Computed values

Calculations on LaBrClI [Pm] (+2.25% shear strain between [100] and [010]) with DFT-PBEsol (remark: without LO-TO splitting) yield a top optical phonon of 211 cm-1. Calculations on rhombohedral GeGa2Te4 [R-3m] with r2SCAN+rVV10 (remark: without LO-TO splitting) yield a top optical phonon of 189 cm-1. Calculations on trigonal MgCd3SeTe3 [P3m1] (-1.5% strain applied along the [11-20] axis) with DFT-HSE06 (remark: without LO-TO splitting) yield a top optical phonon of 266 cm-1. Calculations on monoclinic CaN2Cl2 [C2/m] (biaxially strained by +0.8% in the (001) plane) with rVV10 (remark: without LO-TO splitting) yield a top optical phonon of 2311 cm-1. Calculations on monoclinic ordered Sn0.125Ge0.125Si0.75 [Pm] (shear strain of +0.75% between the [100] and [001] directions) with CHGNet 0.3.0 (machine-learned potential) (remark: without LO-TO splitting) yield a top optical phonon of 384 cm-1. Calculations on tetragonal LaScPt2Zn [I-4m2] with AM05 (remark: without LO-TO splitting) yield a top optical phonon of 246 cm-1. Calculations on LiSc2TaO6 [R3] (+2.25% biaxial strain in the (0001) plane) with DFT-PBEsol (remark: without LO-TO splitting) yield a top optical phonon of 716 cm-1. Calculations on tetragonal KAuC2 [P4/mmm] with DFT-PBEsol (remark: without LO-TO splitting) yield a top optical phonon of 1990 cm-1. As measured, KAuC2 (P4/mmm) has a highest zone-centre phonon of 1997 cm⁻¹ (powder, Raman). Calculations on hexagonal Ru2Ir [P-6m2] with DFT-HSE06 (remark: without LO-TO splitting) yield a top optical phonon of 267 cm-1. With HSEsol, we obtain for orthorhombic Zn2N [Pnnm] (lattice parameters set to Co2N values) (remark: without LO-TO splitting) a top optical phonon of 776 cm-1. With SevenNet-0+D3(BJ) (machine-learned potential), we obtain for KY2F7 [Cmmm] (remark: without LO-TO splitting) a top optical phonon of 519 cm-1. With SOGGA, we obtain for tetragonal TiZn2Si [P4/mmm] ((001) plane strained biaxially by +2%, remaining dimensions unchanged) (remark: without LO-TO splitting) a top optical phonon of 318 cm-1. Calculations on rhombohedral bismuth triselenide [R-3m] (-3% strain applied along the [0001] axis) with DFT (LDA) (remark: without LO-TO splitting) yield a top optical phonon of 179 cm-1. Experiment gives unstrained Bi2Se3 (R-3m) a highest zone-centre phonon of 173 cm⁻¹ (Raman). With MACE-MPA-0 (machine-learned potential), we obtain for trigonal SrZrSeO6 [P312] (remark: without LO-TO splitting) a top optical phonon of 632 cm-1. With DFT-PBEsol, we obtain for orthorhombic germanium [Cmcm] (remark: without LO-TO splitting) a top optical phonon of 304 cm-1. Experimentally, Ge (Fd-3m) has a highest zone-centre phonon of 300 cm⁻¹ (at room temperature, by Raman spectroscopy, on intrinsic Ge). Calculations on cubic TaMo3 [Fm-3m] with rev-vdW-DF2 (remark: without LO-TO splitting) yield a top optical phonon of 231 cm-1.